Computed values

Experimentally, unstrained RbH (Fm-3m) has a volume of 27.50 Å³/atom (diffraction). According to LDA, rock-salt RbH (Fm-3m) (-1% biaxial strain in the (001) plane) has a volume of 24.1 A^3/atom.

According to r²SCAN, orthorhombic AuIn (Cmmm) has an electronic DOS in a window of about ±0.2 eV centered on the Fermi energy of 0.379 states/eV per atom and a Fermi velocity averaged over the Fermi surface of 9.613 10⁵ m/s.